Calculated properties

[PET-OMat-S (machine-learned potential)] tetragonal FeCo6Pt7 intermetallic in P4/mmm, #123, at 10 GPa: V/N = 12.5 Å3/atom
[DFT-PBE] tetragonal EuGa3Al intermetallic in I4mm, #107, +0.8% uniaxial strain along [001]: V/N = 21.0 Å3/atom
[DFT-PBE] hexagonal neodymium cobalt boride Nd5Co21B4 in P6/mmm, #191: V/N = 13.1 Å3/atom; vs experimental value: volume = 13.25 Å³/atom (diffraction)
[PET-OMAD-S (machine-learned potential)] rhombohedral ordered InP0.75As0.25 in R3m, #160, -1% biaxial strain in the (0001) plane: V/N = 25.7 Å3/atom
[DFT (r2SCAN)] tetragonal calcium tungsten oxide CaWO4 in I41/amd, #141: V/N = 15.0 Å3/atom; vs experimental value: CaWO4 (I41/a): volume = 13.03 Å³/atom (diffraction)
[DFT-PBEsol] hexagonal Pt3Zn3Sn2 intermetallic in P-6m2, #187: V/N = 16.5 Å3/atom
[DFT-PBEsol] Ni2AsBr in P-6m2: V/N = 15.8 Å3/atom
[DFT-PBEsol] monoclinic niobium titanium oxide NbTi5O12 in C2/m, #12: V/N = 10.6 Å3/atom